Compound	Symmetry	Case	Method	Remark	Result	measured
manganese aluminate spinel	-	neutral V_Mn defect, 56-atom cell, from the pure elements	PBE	-	formation energy 3.29 eV	-
ordered Sn0.5Si0.5STe0.75Se0.25	-	two-dimensional (2D) nanosheet	PBE	-	formation energy -0.18 eV per atom	-
Si2CGe	No. 160	(11-20) slab, 6.7 Å film	MACE-MPA-0 (machine-learned potential)	-	surface energy 0.73 J/m²	-
GaBAsSb	No. 160	neutral Ga_i defect, 28-atom cell, from the pure elements	LDA	-	formation energy 3.19 eV	-
MoMn	No. 65	(0 1 0) slab, 16.9 Å film	PBEsol	doubtful	mean distance to the nearest neighbour 2.543 Å; distance between the film's outermost nuclei 14.83 Å; shortest distance between two atoms 2.514 Å	-
cadmium telluride	-	(1 1 0) slab, 9.4 Å film	PBE	-	electron affinity 3.93 eV	CdTe (F-43m): electron affinity = 4.28 eV
V6PtSi	No. 200	neutral Vac_Pt defect, 32-atom cell	RPBE	-	calculated gap between filled and empty levels 0.000 eV	-
ordered Zr0.5Ti0.5Te2	No. 10	two-dimensional (2D) nanosheet, 2 layers	PBE+D3(BJ)	-	mean distance to the nearest neighbour 2.796 Å; height between the outermost atoms 10.16 Å; mean spacing of the layers 6.516 Å	-
AlBN2	-	(11-20)-cut slab, about 7 Å thick ({110} on the underlying cubic axes), with As for the outermost Al	HSE03	-	electron affinity 3.19 eV	-
CoAg3	No. 221	-	WC	-	net magnetic moment 0.37 μB per atom	-
titanium dioxide	-	(001)-cut slab, about 9 Å thick	PBEsol	-	lattice constant a 3.716 Å; lattice constant b 5.906 Å; mean distance to the nearest neighbour 1.839 Å; height between the outermost atoms 7.750 Å	-
Ti4C3N	No. 166	B_N defect, 1 in 4	PBEsol	-	substitution energy 2.92 eV	-
Fe2Co5	-	(100)-cut slab, about 8 Å thick ({310} on the underlying cubic axes)	r²SCAN	-	net magnetic moment 2.18 μB per atom	-
claudetite (arsenic trioxide)	No. 14	-	PBE+D3	doubtful: it includes the strain energy of another functional's geometry	formation energy -1.22 eV per atom	formation enthalpy = -654.7 kJ/mol (298.15 K, critical compilation of thermochemical measurements)
CsCl-type RuTi	-	(1 1 0) slab, 6.5 Å film	r2SCAN+rVV10	-	calculated band gap 0.00 eV	bulk RuTi (B2, Pm-3m): band gap = 0 eV (a metal, no gap)
Fe5Co2Pt2Ni	No. 10	-	MACE-MPA-0 (machine-learned potential)	-	formation energy -0.07 eV per atom	-